Within r2SCAN meta-GGA, Ni4Ru2WNbSi10 (C2) is found to have a lattice constant a of 5.572 angstrom, a lattice parameter b of 16.58 angstrom, a cell length c of 5.570 angstrom, a calculated density of 6.419 g/cc, an average nearest-neighbor distance ⟨d_NN⟩ of 2.373 angstrom and a cell angle beta (conventional cell) of 91.04 deg. Within r2SCAN+D3(BJ), C2N2S (Pbca) is found to have a lattice constant a of 6.563 angstrom, a lattice parameter b of 12.25 angstrom, a cell length c of 8.427 angstrom, a calculated density of 1.649 g/cc and an average nearest-neighbor distance ⟨d_NN⟩ of 1.264 angstrom. Measurements on it find a = 6.87, b = 12.84, c = 8.56 Å (diffraction, on the paper's own axes). CoSc2As (Amm2) (+2.4% biaxial strain in the (010) plane) was studied in r2SCAN meta-GGA, where its lattice constant a equals 3.978 angstrom, its lattice parameter b equals 3.507 angstrom, its cell length c equals 10.16 angstrom, its calculated density equals 5.243 g/cc, its average nearest-neighbor distance ⟨d_NN⟩ equals 2.640 angstrom and its shortest As nearest-neighbour distance equals 2.547 angstrom. Within DFT (PBEsol), CoPtFe5Mn (Amm2) (at 7.5 GPa) is found to have a lattice constant a of 2.809 angstrom, a lattice parameter b of 8.060 angstrom, a cell length c of 8.054 angstrom, a calculated density of 10.71 g/cc, an average nearest-neighbor distance ⟨d_NN⟩ of 2.412 angstrom and a shortest Mn nearest-neighbour distance of 2.388 angstrom. Within rVV10, Pt2Nb2Se5Te3 (P3m1) is found to have a lattice constant a of 3.773 angstrom, a cell length c of 24.04 angstrom, a calculated density of 7.586 g/cc and an average nearest-neighbor distance ⟨d_NN⟩ of 2.676 angstrom. Within r2SCAN meta-GGA, BaZnIn (C2/m) is found to have a lattice constant a of 11.63 angstrom, a lattice parameter b of 5.035 angstrom, a cell length c of 8.360 angstrom, a calculated density of 5.968 g/cc, an average nearest-neighbor distance ⟨d_NN⟩ of 3.051 angstrom and a cell angle beta (conventional cell) of 133.8 deg. Within r2SCAN meta-GGA, Mg3Lu4Al (P4/mmm) is found to have a lattice constant a of 3.647 angstrom, a cell length c of 14.73 angstrom, a calculated density of 6.781 g/cc, an average nearest-neighbor distance ⟨d_NN⟩ of 3.153 angstrom, a shortest Mg nearest-neighbour distance of 3.193 angstrom and a distance from Mg to its farthest first-shell neighbor of 3.786 angstrom. Mo3HfC2N2 (C2/m) was studied in r2SCAN meta-GGA, where its lattice constant a equals 12.45 angstrom, its lattice parameter b equals 2.975 angstrom, its cell length c equals 5.111 angstrom, its calculated density equals 9.972 g/cc, its average nearest-neighbor distance ⟨d_NN⟩ equals 2.186 angstrom and its cell angle beta (conventional cell) equals 114.2 deg. CdMg3F8 (Cmmm) (-1.5% biaxial strain in the (100) plane) was studied in DFT (PBEsol), where its lattice constant a equals 6.738 angstrom, its lattice parameter b equals 6.668 angstrom, its cell length c equals 6.254 angstrom, its calculated density equals 3.987 g/cc, its average nearest-neighbor distance ⟨d_NN⟩ equals 2.001 angstrom and its shortest Mg nearest-neighbour distance equals 1.976 angstrom. W2SeTe3 (Pm) (+0.75% biaxial strain in the (001) plane) was studied in r2SCAN+D3(BJ), where its lattice constant a equals 6.304 angstrom, its lattice parameter b equals 3.456 angstrom, its cell length c equals 7.011 angstrom, its calculated density equals 9.018 g/cc, its average nearest-neighbor distance ⟨d_NN⟩ equals 2.655 angstrom and its shortest W nearest-neighbour distance equals 2.518 angstrom. Within r2SCAN meta-GGA, In2SrO4 (Ama2) (-0.75% biaxial strain in the (001) plane) is found to have a lattice constant a of 8.881 angstrom, a lattice parameter b of 9.316 angstrom, a cell length c of 5.897 angstrom, a calculated density of 5.191 g/cc, an average nearest-neighbor distance ⟨d_NN⟩ of 2.095 angstrom and a shortest In nearest-neighbour distance of 2.027 angstrom. Within DFT (PBEsol), ZnCdS2 (P-4m2) (-0.8% biaxial strain in the (110) plane) is found to have a lattice constant a of 3.938 angstrom, a cell length c of 11.23 angstrom, a calculated density of 4.614 g/cc, an average nearest-neighbor distance ⟨d_NN⟩ of 2.399 angstrom, a shortest Cd nearest-neighbour distance of 2.501 angstrom and a distance from Cd to its farthest first-shell neighbor of 2.506 angstrom. Sn2CaS3 (I4/mmm) was studied in HSE06 hybrid DFT, where its lattice constant a equals 4.089 angstrom, its cell length c equals 17.43 angstrom, its calculated density equals 4.260 g/cc and its average nearest-neighbor distance ⟨d_NN⟩ equals 2.847 angstrom. Within DFT (PBEsol), FeKO3 (Pm-3m) (spins parallel) is found to have a lattice constant a of 3.779 angstrom, a calculated density of 4.397 g/cc and an average nearest-neighbor distance ⟨d_NN⟩ of 2.046 angstrom. SeO3 (P-421c) (at 4 GPa) was studied in r2SCAN+D3(BJ), where its lattice constant a equals 9.291 angstrom, its cell length c equals 4.702 angstrom, its calculated density equals 4.156 g/cc, its average nearest-neighbor distance ⟨d_NN⟩ equals 1.637 angstrom, its shortest Se nearest-neighbour distance equals 1.586 angstrom and its distance from Se to its farthest first-shell neighbor equals 1.592 angstrom. In the lab, SeO3 (P-421c) at ambient pressure shows a = 9.636, c = 5.28 Å (diffraction). In the lab, SeO3 (tetragonal, P-421c) at ambient pressure shows a density of 3.44 g/cm³ (298 K). Within r2SCAN meta-GGA, Pb2STe (R3m) is found to have a lattice constant a of 4.423 angstrom, a cell length c of 86.48 angstrom, a calculated density of 7.808 g/cc, an average nearest-neighbor distance ⟨d_NN⟩ of 3.087 angstrom, a shortest Te nearest-neighbour distance of 3.229 angstrom and a distance from Te to its farthest first-shell neighbor of 3.237 angstrom. CN6O (Pnma) (at 2 GPa) was studied in r2SCAN+D3(BJ), where its lattice constant a equals 5.217 angstrom, its lattice parameter b equals 5.289 angstrom, its cell length c equals 13.37 angstrom, its calculated density equals 2.017 g/cc, its average nearest-neighbor distance ⟨d_NN⟩ equals 1.179 angstrom and its shortest O nearest-neighbour distance equals 1.216 angstrom. Measurements on CN6O (Pnma) find a = 5.431, b = 5.797, c = 13.8 Å (150 K, diffraction, on the paper's own axes). ReTa3S8 (P-6m2) (+1.5% biaxial strain in the (0001) plane) was studied in r2SCAN+D3(BJ), where its lattice constant a equals 3.354 angstrom, its cell length c equals 24.15 angstrom, its calculated density equals 6.953 g/cc, its average nearest-neighbor distance ⟨d_NN⟩ equals 2.457 angstrom, its shortest Ta nearest-neighbour distance equals 2.469 angstrom and its distance from Ta to its farthest first-shell neighbor equals 2.480 angstrom. Within r2SCAN meta-GGA, PtNiNb2 (Pmm2) (at 2 GPa) is found to have a lattice constant a of 2.742 angstrom, a lattice parameter b of 4.490 angstrom, a cell length c of 4.925 angstrom, a calculated density of 12.04 g/cc, an average nearest-neighbor distance ⟨d_NN⟩ of 2.724 angstrom and an average distance from the Nb site to its 12 nearest neighbors of 2.786 angstrom. Within r2SCAN meta-GGA, Sn3HfO8 (P2) (at 6 GPa) is found to have a lattice constant a of 4.764 angstrom, a lattice parameter b of 5.664 angstrom, a cell length c of 5.179 angstrom, a calculated density of 7.874 g/cc, an average nearest-neighbor distance ⟨d_NN⟩ of 2.015 angstrom and a shortest Sn nearest-neighbour distance of 2.005 angstrom. Within DFT (PBEsol), AgIr2LiO6 (R3) is found to have a lattice constant a of 5.290 angstrom, a cell length c of 13.07 angstrom, a calculated density of 9.359 g/cc, an average nearest-neighbor distance ⟨d_NN⟩ of 1.980 angstrom, a shortest O nearest-neighbour distance of 1.964 angstrom and a distance from O to its farthest first-shell neighbor of 2.097 angstrom. Sn4PdNiOs2Ta4 (I-4) (-1.5% biaxial strain in the (001) plane) was studied in HSE06 hybrid DFT, where its lattice constant a equals 6.047 angstrom, its cell length c equals 12.45 angstrom, its calculated density equals 12.73 g/cc, its average nearest-neighbor distance ⟨d_NN⟩ equals 2.599 angstrom, its shortest Pd nearest-neighbour distance equals 2.653 angstrom and its distance from Pd to its farthest first-shell neighbor equals 2.690 angstrom. Within r2SCAN meta-GGA, InSc2S (R3m) is found to have a lattice constant a of 3.555 angstrom, a cell length c of 23.10 angstrom, a calculated density of 4.665 g/cc and an average nearest-neighbor distance ⟨d_NN⟩ of 2.682 angstrom. Al6AsP5 (Cm) (-2% uniaxial strain along [001]) was studied in r2SCAN meta-GGA, where its lattice constant a equals 6.727 angstrom, its lattice parameter b equals 11.76 angstrom, its cell length c equals 6.607 angstrom, its calculated density equals 2.625 g/cc, its average nearest-neighbor distance ⟨d_NN⟩ equals 2.361 angstrom and its shortest As nearest-neighbour distance equals 2.419 angstrom. Within r2SCAN meta-GGA, orthorhombic PbCsBr3 (-2% uniaxial strain along [001]) is found to have a lattice constant a of 9.942 angstrom, a lattice parameter b of 4.626 angstrom, a cell length c of 16.60 angstrom, a calculated density of 5.043 g/cc, an average nearest-neighbor distance ⟨d_NN⟩ of 3.114 angstrom and a shortest Pb nearest-neighbour distance of 2.861 angstrom. Experiment gives PbCsBr3 (perovskite, Pnma) a = 5.874 Å (on the paper's own axes). Experiment gives unstrained PbCsBr3 (orthorhombic, Pnma) a density of 4.86 g/cm³. C5H5NO3S (P21/c) (at 3 GPa) was studied in HSE06+D3, where its lattice constant a equals 5.008 angstrom, its lattice parameter b equals 14.65 angstrom, its cell length c equals 7.620 angstrom, its calculated density equals 2.031 g/cc, its average nearest-neighbor distance ⟨d_NN⟩ equals 1.189 angstrom and its shortest O nearest-neighbour distance equals 1.436 angstrom. In the lab, C5H5NO3S (P21/c) shows a = 5.428 Å (single crystal, 298 K, single-crystal X-ray diffraction, on the paper's own axes). SnPb3S4 (Pmm2) (-2.4% uniaxial strain along [010]) was studied in rev-vdW-DF2, where its lattice constant a equals 4.085 angstrom, its lattice parameter b equals 8.502 angstrom, its cell length c equals 5.966 angstrom, its calculated density equals 6.961 g/cc, its average nearest-neighbor distance ⟨d_NN⟩ equals 2.876 angstrom and its shortest Sn nearest-neighbour distance equals 2.734 angstrom. Within r2SCAN meta-GGA, Cu4Pt5Mo (P4/mmm) (-2% biaxial strain in the (001) plane) is found to have a lattice constant a of 2.710 angstrom, a cell length c of 18.63 angstrom, a calculated density of 16.09 g/cc, an average nearest-neighbor distance ⟨d_NN⟩ of 2.656 angstrom, a shortest Mo nearest-neighbour distance of 2.710 angstrom and a distance from Mo to its farthest first-shell neighbor of 2.739 angstrom. Within HSE06 hybrid DFT, ZrCdF6 (P-31c) (-1% biaxial strain in the (0001) plane) is found to have a lattice constant a of 5.534 angstrom, a cell length c of 10.26 angstrom, a calculated density of 3.878 g/cc, an average nearest-neighbor distance ⟨d_NN⟩ of 2.042 angstrom, a shortest Cd nearest-neighbour distance of 2.243 angstrom and a distance from Cd to its farthest first-shell neighbor of 2.243 angstrom. Within r2SCAN meta-GGA, Hg3SSe2 (P3m1) (+2% uniaxial strain along [0001]) is found to have a lattice constant a of 4.289 angstrom, a cell length c of 21.63 angstrom, a calculated density of 7.630 g/cc, an average nearest-neighbor distance ⟨d_NN⟩ of 2.640 angstrom, a shortest Se nearest-neighbour distance of 2.672 angstrom and a distance from Se to its farthest first-shell neighbor of 2.707 angstrom. Within DFT (PBEsol), AgCo4Ti3 (P3m1) is found to have a lattice constant a of 2.696 angstrom, a cell length c of 16.78 angstrom, a calculated density of 7.660 g/cc and an average nearest-neighbor distance ⟨d_NN⟩ of 2.494 angstrom. Within r2SCAN meta-GGA, GaZnNO (Pca21) (+3% uniaxial strain along [100]) is found to have a lattice constant a of 5.740 angstrom, a lattice parameter b of 6.351 angstrom, a cell length c of 5.185 angstrom, a calculated density of 5.801 g/cc, an average nearest-neighbor distance ⟨d_NN⟩ of 1.943 angstrom and a shortest Ga nearest-neighbour distance of 1.924 angstrom.